Simulation summary

[r2SCAN+rVV10 and r2SCAN] AgCdInS3 (Cm): stiffness matrix element C11 = 92.4 GPa, stiffness matrix element C12 = 45.9 GPa, stiffness matrix element C13 = 52.9 GPa, stiffness matrix element C22 = 85.5 GPa, stiffness matrix element C23 = 52.2 GPa, stiffness matrix element C33 = 79.6 GPa
[r²SCAN] pyrite-type PtP2, T/K = 600: phonon frequency below which 50% of the heat is carried for a grain size of 100 nm = 109 cm^-1, phonon frequency below which 90% of the heat is carried for a grain size of 100 nm = 172 cm^-1
[r²SCAN] In6Ba11O3 (I4/mcm): one-dimensional rms displacement of Ba atoms at 0 K = 0.046 Å, one-dimensional rms displacement of In atoms at 0 K = 0.047 Å, one-dimensional rms displacement of O atoms at 0 K = 0.074 Å
[r²SCAN] In4Sn3O12 (P1), at 600 K: median mean free path (MFP) of heat-conducting phonons = 16 nm, median v_g of heat-carrying phonons = 3.2 km s⁻¹, median lifetime of heat-carrying phonons = 4.8 ps
[r²SCAN] TiCa6O8 (Fm-3m): one-dimensional rms displacement of Ca atoms at 298 K = 0.074 Å, one-dimensional rms displacement of Ti atoms at 298 K = 0.062 Å, one-dimensional rms displacement of O atoms at 298 K = 0.074 Å
[r²SCAN] VAlO4 (C2/m): high-frequency dielectric constant = 4.71, ionic permittivity = 14.9, n = 2.17, n_max − n_min = 0.300, below-gap reflectance = 0.136, electronic polarizability = 8.41 Å³ per formula unit
[r2SCAN + spin-orbit coupling] CaY2F8 (Fmm2), holes (remark: The holes are so heavy that they may hop rather than move in bands, which the calculation assumes): S at carrier concentration 1e+18 cm⁻³ and T = 600 K = 856 μV/K, S at carrier concentration 1e+19 cm⁻³ and T = 600 K = 658 μV/K, S at carrier concentration 1e+20 cm⁻³ and T = 600 K = 459 μV/K, S at carrier concentration 1e+21 cm⁻³ and T = 600 K = 261 μV/K
[HSE] ZnBa2F6 (I4/mmm): high-frequency dielectric constant = 2.43, n = 1.56, n_max − n_min = 0.009, below-gap reflectance = 0.048, electronic polarizability = 10.4 Å³ per formula unit
[r²SCAN] monoclinic TaRbO3 (C2/m): cohesive energy per atom with spin-orbit coupling (SOC) = 6.21 eV atom⁻¹
[HSE06 + spin-orbit coupling] CuYSrTe2Se (Cmcm): undoped Seebeck coefficient at 600 K = -89 μV/K, undoped Seebeck coefficient at 900 K = -82 μV/K
[r²SCAN] KSn2(PO4)3 (R-3), at 600 K: median mean free path (MFP) of heat-conducting phonons = 7.0 nm, median v_g of heat-carrying phonons = 2.9 km s⁻¹, median lifetime of heat-carrying phonons = 2.4 ps
[r2SCAN+rVV10] CdOHCl (P63mc): ΔE_f = -1.33 eV atom⁻¹ [experiment: formation enthalpy = -498 kJ/mol (powder, 298 K, observed value from the National Bureau of Standards thermochemical tables)]
[r2SCAN+U] V3NiZn2O8 (C2): phonon contribution to the Helmholtz free energy (T = 50 K) = 68 meV atom⁻¹, phonon contribution to the Helmholtz free energy (T = 100 K) = 67 meV atom⁻¹, phonon contribution to the Helmholtz free energy (T = 200 K) = 59 meV atom⁻¹, phonon contribution to the Helmholtz free energy (T = 298 K) = 45 meV atom⁻¹, phonon contribution to the Helmholtz free energy (T = 600 K) = -36 meV atom⁻¹, phonon contribution to the Helmholtz free energy (T = 1000 K) = -198 meV atom⁻¹
[HSE06 + spin-orbit coupling] HgAg2GeTe2S2 (Fmm2): intrinsic carrier concentration n_i at T = 300 K = 1.3e+15 cm⁻³, intrinsic carrier concentration n_i at T = 600 K = 2.8e+17 cm⁻³, intrinsic carrier concentration n_i at T = 900 K = 2.4e+18 cm⁻³
[HSE] monoclinic Gd2O3 (C2/m): high-frequency dielectric constant = 4.05, n = 2.01, n_max − n_min = 0.039, below-gap reflectance = 0.113, electronic polarizability = 8.71 Å³ per formula unit [experiment: refractive index = 2.04 (B, at 589 nm); Gd2O3 (Ia-3): electronic permittivity = 4.41 (square of refractive index)]
[r²SCAN] Mg4Nb2O9 (P-3c1): percentage lattice strain Δa/a at 1% volume dilatation = 0.31, percent change in lattice parameter c per 1% change in volume = 0.38